* CdPTe3 (C2/m), -4.5% biaxial strain in the (001) plane, other dimensions held: PBE+D3(BJ) average distance from each atom to its closest neighbor 2.508 Å, minimum distance from Cd to its nearest neighbors 2.943 Å, longest Cd bond length in the first coordination shell 2.948 Å
* MoN₄Nb₂Zr (Cm, no. 8): r²SCAN lattice constant a 12.60 Å, b 2.994 Å, unit-cell parameter c 5.095 Å, D_calc 8.068 g/cm³, average distance from each atom to its closest neighbor 2.209 Å, angle between the a and c axes of the conventional cell 113.3 deg
* NiPd (P-6m2, no. 187), (10-10)-layered antiferromagnetic order: PBE net spin moment 0.00 μB/atom
* cubic O₃PbTi (Pm-3m, no. 221), Pmmm initial structure: PBE0 calculated minimum direct energy gap 3.471 eV
* Al₄SSe₂Te, free-standing 2D crystal: GLLB-SC calculated bandgap energy 2.77 eV
* MoN₂W (Pmm2, no. 25): rSCAN (remark: doubtful: it includes the strain energy of another functional's geometry) E_form -0.36 eV atom⁻¹
* O₅SiW (Pm, no. 6), (001) plane strained biaxially by +1.5%: PBEsol longest O bond length in the first coordination shell 1.882 Å, lattice strain perpendicular to the (001) planes -0.522 %
* CO₂ (C2, no. 5), (001) plane strained biaxially by -3%: PET-MAD-S 1.6+D3(BJ) (machine-learned potential) total energy per atom referenced to zero strain 15.63 meV/atom, mean in-plane normal stress in the tension-positive convention -9.544 GPa
* thiospinel Cr₂MnS₄: PBE (remark: not the ground state) lattice constant a 10.12 Å, D_calc 3.677 g/cm³, average distance from each atom to its closest neighbor 2.395 Å [measured: a = 10.07 Å (spinel)]
* AsAuBiCl (R3m, no. 160): SevenNet-0+D3(BJ) (machine-learned potential) (remark: without LO-TO splitting) highest Γ-point phonon frequency 258 cm-1
* Zn6SSe5 (P3m1): PET-MAD-S 1.6 (machine-learned potential) C44 24.74 GPa, ν (Hill average) 0.296, aggregate compressional wave velocity V_P 4.476 km s⁻¹, transverse acoustic velocity v_T in polycrystalline form 2.408 km s⁻¹, Debye temperature Θ_D from the average sound velocity 284.6 K
* InSbSe₂Te (R3m, no. 160), (0001) plane strained biaxially by +2%: MACE-MPA-0+D3(BJ) (machine-learned potential) total energy per atom referenced to zero strain 4.262 meV/atom, mean in-plane normal stress in the tension-positive convention 1.265 GPa
* Cl₂Fe (C2/m, no. 12): rev-vdW-DF2 (remark: not the ground state) net spin moment 0.00 μB/atom [measured: Cl2Fe (R-3m): saturation moment per atom = 1.467 μB (single crystal, in a saturating field, 4.2 K, saturation magnetisation above the metamagnetic transition)]
* Cu₇Ni (Fm-3m, no. 225): PET-OMat-S (machine-learned potential) lowest zone-centre optic mode frequency (negative when imaginary) 117.8 cm-1
* B-O₅Ta₂, (010) plane strained biaxially by +1.5%: PET-MAD-S 1.6 (machine-learned potential) volume per atom 12.2 Å3/atom [measured: unstrained O5Ta2 (Pmmm): volume = 12.73 Å³/atom (diffraction)]
* Hf₂Se₃Te (P-3m1, no. 164), 12% unlike-species pairs, P-3m1 ordering: PBE+D3(BJ) calculated bandgap energy 0.00 eV
* GeO₈SiTi₂ (Imm2, no. 44), at the lattice parameters of Sn₂SiGeO₈: LAK CBM effective mass 1.39 mₑ
* AlGa₂InSe₆ (R3, no. 146), +1.6% (0001) biaxial strain, out-of-plane dimension fixed: optB88-vdW (remark: doubtful) DOS near E_F (about ±0.2 eV) 0.018 states/eV per atom
* Mg₃O₈Si₂Zn (Pmc2₁, no. 26): PBEsol (remark: doubtful) orientationally averaged effective hole mass (harmonic average) 9.232 mₑ
* La2AgInSb4 (P-4m2): r²SCAN volume per atom 28.2 Å3/atom
* Hg₂SSe (R3m, no. 160): LDA (remark: doubtful) C44 12.87 GPa, ν (Hill average) 0.388, aggregate compressional wave velocity V_P 3.184 km s⁻¹, transverse acoustic velocity v_T in polycrystalline form 1.362 km s⁻¹, Debye temperature Θ_D from the average sound velocity 153.8 K
* CaGa₂Mn₂ (I4/mmm, no. 139): PBE DOS near E_F (about ±0.2 eV) 0.829 states/eV per atom, spin polarization P close to the Fermi level -52.33 %, highest spin moment of any atom 2.933 μ_B
* In₂PSb (P3m1, no. 156), at a pressure of 4 GPa: MS2 DOS near E_F (about ±0.2 eV) 0.022 states/eV per atom
* KRbSeBr6 (P42/mmc): PBE total energy with respect to the I-4m2-ordered phase -0.167 meV/atom